RuN₃O₃Br (P6₃mc); HSE06+D3; calculated band gap E_g 2.1 eV
PbCdAsSb (I2₁2₁2₁); HSE; calculated band gap E_g 0.0 eV
Ag₂NiAu intermetallic (P4/mmm); PBEsol+DMFT; calculated band gap E_g 0.0 eV
C8H4As2 (P21/c); HSE06+D3(BJ) (remark: doubtful); calculated band gap E_g 1.5 eV
Li8SnPbO8 (Amm2); r²SCAN; calculated band gap E_g 2.4 eV
Ca₃SiO (Imma), +2% uniaxial strain along [100]; GW (G₀W₀@r2SCAN); calculated band gap E_g 0.9 eV; vs observed: unstrained Ca3SiO (Imma): band gap 0.87 eV (powder, diffuse reflectance)
cubic strontium titanium oxide (Pm3̄m); HSE; calculated band gap E_g 3.3 eV; vs observed: band gap 3.3 eV (perovskite)
La2MnPt3As4 (P-4m2), spins alternating (110) planes; r²SCAN; calculated band gap E_g 0.0 eV